DFT results

When spinel LiTi2O4 (Fd-3m) (+4.5% biaxial strain in the (001) plane) is calculated with DFT-PBEsol, the volume is 10.9 Å³ per atom. As measured, unstrained LiTi2O4 (Fd-3m) has a volume of 10.55 Å³/atom (diffraction).

When Zr3Ag3Sn2 (P4mm) is calculated with PET-OMat-S (machine-learned potential), the volume is 20.8 Å³ per atom.

When TiSiO4 (Cmmm) is calculated with BLYP, the volume is 9.7 Å³ per atom.

When BaCd2S3 (Cmmm) is calculated with DFT-PBEsol, the volume is 27.0 Å³ per atom.